| crystal | symmetry | system | experimental value | method | atomic volume [Å³ per atom] |
|---|---|---|---|---|---|
| strontium cadmium oxide SrCd2O3 | Immm | - | - | GGA-PBEsol | 14.7 |
| yttrium rhodium carbide YRhC2 | Amm2 | -2% [010] uniaxial strain | - | r2SCAN+D3(BJ)-ATM+SOC | 13.2 |
| europium magnesium copper phosphide Eu3Mg2Cu2P4 | P-3m1 | - | - | HSE06 hybrid DFT | 21.3 |
| beryllium sulphide (BeS) | P6_3/mmc | - | - | r2SCAN+D3(BJ) | 12.1 |
| InGa5P4As2 | P1 | - | - | HSE06 hybrid DFT | 22.0 |
| TiNi5Sb | P4/mmm | - | - | SG4 | 13.1 |
| intermetallic Pt5Ag3 | Cmmm | - | - | HSE06 hybrid DFT | 15.9 |
| intermetallic Ir2Al3 | P-3m1 | - | - | r2SCAN+rVV10 | 15.4 |
| intermetallic Hf2AgIn | P4/mmm | - | - | WC | 19.8 |
| hafnium titanium oxide Hf2Ti2O | P4/mmm | +1% [110] uniaxial strain | - | PBEsol+U | 16.3 |
| AgTlSe | Pnma | - | volume = 25.11 Å³/atom (diffraction) | PET-OMAD-S (machine-learned potential) | 23.4 |
| TaMoAsP | Imm2 | - | - | r2SCAN meta-GGA | 15.9 |